Simulation summary

[HSE06@PBE] tetragonal Mg4 S5 Zn1 [I4/m]: computed band gap = 2.83 eV
[GW (G₀W₀@PBEsol)] trigonal Ge1 Si2 [P-3m1], -1% isotropic strain within the (0001) plane: computed smallest direct gap = 1.934 eV
[PBEsol] monoclinic Hg1 S6 Zn5 [Pm]: volume = 20.2 Å³/atom
[r2SCAN] clinoenstatite (MgSiO3) [P21/c], +1.6% biaxial strain in the (010) plane, other dimensions held: mean electron effective mass = 0.43 m_e
[PBE+D3] Bi3 S1 Sb1 Se1 Te4, two-dimensional (2D) nanosheet (remark: doubtful): ionization energy = 5.31 eV
[HSE06@PBE] monoclinic Cd1 Mg5 Te6 [C2], +1% [010] uniaxial strain: computed band gap = 0.99 eV
[r2SCAN] monoclinic Ge1 O4 Si1 [C2]: mean electron effective mass = 0.60 m_e
[PBE] hexagonal Hf1 N2 V1 [P-6m2]: volume = 10.4 Å³/atom
[PBE] orthorhombic Ag1 Gd1 Pt2 Zn2 [Imm2], under biaxial strain of +2.4% in the (001) plane, other dimensions fixed: mean distance to the nearest neighbour = 2.739 Å, shortest distance from Zn to its first shell of neighbours = 2.639 Å, longest distance from Zn to its first shell of neighbours = 3.323 Å
[r²SCAN+D3(BJ)] trigonal Se4 Sn1 Zr1 [P-3m1], -1% isotropic strain within the (0001) plane: strain normal to the (0001) plane = 0.593 %
[PBE+D3(BJ)] VMoSe2Te2 [P3m1], on the lattice of TaMoSe2Te2 (remark: doubtful): density of states within about 0.2 eV of the Fermi level = 0.197 states/eV per atom, spin polarisation near the Fermi level = -55.81 %
[PBEsol] Mn3Co3GaSi [P4mm]: computed band gap = 0.00 eV
[LDA+U] orthorhombic O4 Si1 Sn1 [Cmmm]: elastic Debye temperature = 711.6 K
[MACE-MPA-0 (machine-learned potential)] hexagonal dicalcium germanide (Ca2Ge) [P6_3/mmc]: formation energy = -0.58 eV/atom
[SevenNet-0 (machine-learned potential)] rhombohedral Ge1 Si1 [R3m]: formation energy = -0.01 eV/atom
[PBEsol] monoclinic Ge3 Pt7 Si5 Zr1 [Pm]: volume = 15.8 Å³/atom
[r2SCAN] niobium disulfide (NbS2), two-dimensional (2D) nanosheet (remark: doubtful): density of states within about 0.2 eV of the Fermi level = 0.624 states/eV per atom
[PBEsol] trigonal strontium metaantimonate (SrSb2O6) [P-31m], constrained to the CaSb2O6 lattice (remark: without LO-TO splitting): highest zone-center phonon frequency = 691 cm-1
[PBE+D3(BJ)] monoclinic Pt1 S2 Se2 V1 [C2/m]: net magnetic moment = 0.19 μB/atom
[LDA] hexagonal Mo1 S4 Sn1 [P-6m2]: formation energy = -0.56 eV/atom
[PBE] Zr3Si3N8 [P-6], +0.8% biaxial strain in the (0001) plane: strain normal to the (0001) plane = -0.447 %
[revTPSS] face-centered cubic copper, +1.6% [111] uniaxial strain: volume = 11.4 Å³/atom; vs expt.: unstrained Cu (Fm-3m): volume = 11.60 Å³/atom (diffraction)
[PBE] orthorhombic Al3 Cu2 Rh1 [Fmm2]: volume = 14.3 Å³/atom
[PBEsol] tetragonal C2 Co3 In2 Ni3 [P-4m2]: density = 9.151 g/cm³, mean distance to the nearest neighbour = 2.056 Å, lattice constant a = 3.802 Å, lattice constant c = 7.615 Å, mean distance from the In site to its 12 nearest neighbours = 2.690 Å